Simulation summary

According to DFT-PBEsol, HfTiCu2Ge2 [No. 107] (+2.4% biaxial strain parallel to (110)) has a volume of 16 Å³/atom. According to DFT-PBEsol, NaCsNbSe2 [No. 156] (remark: doubtful: it includes the strain energy of another functional's geometry) has a formation energy of -0.6 eV/atom. According to PET-OMat-S (machine-learned potential), CoCrGe2 [No. 4] (-3% uniaxial strain parallel to [001]) has a volume of 13 Å³/atom. According to DFT-PBE, gadolinium oxyselenide [No. 164] (-2.4% uniaxial strain parallel to [0001]) has a volume of 18 Å³/atom. Measurements on unstrained Gd2O2Se (P-3m1) find a volume of 17.81 Å³/atom (diffraction). At the GW (G₀W₀@PBE) level, Li2CuClBr2 [No. 156] shows a calculated band gap of 3.5 eV. At the DFT-PBE level, Zr3TiO8 [No. 121] (+0.75% biaxial strain parallel to (001)) shows a calculated smallest direct gap of 3.417 eV. According to PET-MAD-S 1.6 (machine-learned potential), Ti4C3Si MAX phase has a volume of 12 Å³/atom. At the DFT (LDA) level, HfTi3Si4 [No. 47] shows a density of states within about 0.2 eV of the Fermi level of 0.569 states/eV per atom. According to PBE+D3(BJ), CdTe5 [Pmna] (+0.5% uniaxial strain along [010]) has a lattice constant a of 7.875 Å, a lattice constant b of 6.148 Å, a lattice constant c of 7.657 Å, a density of 6.722 g/cm³, a mean distance to the nearest neighbour of 3.013 Å and a shortest distance from Cd to its first shell of neighbours of 3.074 Å. According to DFT-PBEsol, ZnBi2SnO6 [No. 146] (+1.5% uniaxial strain parallel to [11-20]) has a lattice constant c of 14.19 Å, a density of 8.631 g/cm³, a mean distance to the nearest neighbour of 2.089 Å, a shortest distance from O to its first shell of neighbours of 2.026 Å, a longest distance from O to its first shell of neighbours of 2.531 Å and a mean transverse strain of -0.563 %. According to DFT-PBEsol, an isolated sheet of carbon (+1.2% in-plane uniaxial strain perpendicular to the shortest lattice vector) (remark: without LO-TO splitting) has a highest zone-center phonon of 1567 cm-1. According to PBE+D3(BJ), MoReP2Cl2 [No. 8] (-4.5% biaxial strain parallel to (100)) has a density of states within about 0.2 eV of the Fermi level of 0.483 states/eV per atom, an energy relative to the unstrained cell of 49.93 meV/atom and a mean in-plane stress, positive in tension of -10.56 GPa. According to DFT-PBE, RbKBrI [No. 123] (+2.4% biaxial strain parallel to (001)) has a lattice constant a of 5.131 Å, a lattice constant c of 7.156 Å, a density of 2.920 g/cm³, a mean distance to the nearest neighbour of 3.578 Å, a shortest distance from Br to its first shell of neighbours of 3.578 Å and a longest distance from Br to its first shell of neighbours of 3.629 Å. According to SevenNet-l3i5+D3(BJ) (machine-learned potential), cubic strontium titanium oxide (+0.5% biaxial strain parallel to (001)) has a volume of 12 Å³/atom. As measured, unstrained SrTiO3 (Pm-3m) has a volume of 11.91 Å³/atom (diffraction). According to DFT-PBEsol, EuGaO3 [No. 12] (-1.6% uniaxial strain parallel to [100]) has a calculated band gap of 0.0 eV. According to PET-OMat-S (machine-learned potential), C15 HfZn2 [No. 227] has a volume of 17 Å³/atom. In experiments on it, the volume is 16.34 Å³/atom (diffraction). According to DFT (r2SCAN), NaH2Sb3O9 [No. 2] (remark: doubtful) has a formation energy of -1.4 eV/atom. According to DFT-PBE, ScInN2 [R-3m] has an elastic Debye temperature of 599.0 K. According to PBEsol+U, a sheet of NiO8Cl2 (+1% biaxial strain in its plane) has an electron affinity of 4.7 eV. According to DFT (LDA), TiTaW2 [No. 47] has a volume of 16 Å³/atom. According to DFT-PBEsol, RbLi4La [No. 191] (-3% [0001] uniaxial strain, lateral dimensions fixed) has a mean distance to the nearest neighbour of 3.255 Å, a shortest distance from La to its first shell of neighbours of 3.382 Å and a longest distance from La to its first shell of neighbours of 3.382 Å. According to DFT-PBE, Ag5PBr2 [R-3m] has a density of states within about 0.2 eV of the Fermi level of 0.135 states/eV per atom. According to DFT (LDA), GeSSe [Cc] has a density of 4.321 g/cm³ and a mean distance to the nearest neighbour of 2.270 Å. Experimentally, GeSSe (α) has a density of 4 g/cm³. At the DFT (LDA) level, quartz-type gallium(III) phosphate (remark: doubtful) shows a hole mass (harmonic mean over directions) of 6.872 m_e. At the DFT-PBEsol level, Al2PAs [No. 156] (in the unit cell of Ga2PAs) shows a shear modulus (Hill average) of 42.62 GPa, a Young's modulus (Hill average) of 109.3 GPa, an elastic constant C11 of 149.2 GPa, an elastic constant C12 of 55.59 GPa and an elastic constant C13 of 46.12 GPa. According to GFN1-xTB (tight binding), wurtzite carborundum (+1.2% biaxial strain parallel to (10-10)) has a hole mass (harmonic mean over directions) of 1.029 m_e, an energy relative to the unstrained cell of 4.572 meV/atom and a mean in-plane stress, positive in tension of 5.339 GPa. In the lab, unstrained SiC (α, P63mc) shows a hole mass of 1 m_e (weighted average). At the DFT (r2SCAN) level, Ta2S5 [No. 139] shows a volume of 34 Å³/atom. At the DFT-PBEsol level, W2MoSi6 [No. 21] shows a lattice constant a of 4.576 Å, a lattice constant b of 7.933 Å, a lattice constant c of 6.594 Å, a density of 8.771 g/cm³, a mean distance to the nearest neighbour of 2.556 Å and a shortest distance from Si to its first shell of neighbours of 2.550 Å. According to PET-OMat-S (machine-learned potential), beta-MgPd3 has a shear modulus (Hill average) of 30.36 GPa, a Young's modulus (Hill average) of 84.34 GPa, an elastic constant C11 of 139.0 GPa, an elastic constant C12 of 120.3 GPa and an elastic constant C44 of 62.99 GPa. According to PET-OMat-S (machine-learned potential), HfSiC2 [No. 156] has a formation energy of -0.1 eV/atom. According to rev-vdW-DF2, WMo3O12 [Pm] (+2.25% shear strain between [010] and [100]) has a hole mass (harmonic mean over directions) of 1.798 m_e, an energy relative to the unstrained cell of 1.391 meV/atom and a shear stress of 1.550 GPa. At the DFT-PBE level, Ba2HfS4 [No. 139] (+1.5% biaxial strain parallel to (100)) (remark: doubtful) shows a shortest distance from Ba to its first shell of neighbours of 3.147 Å.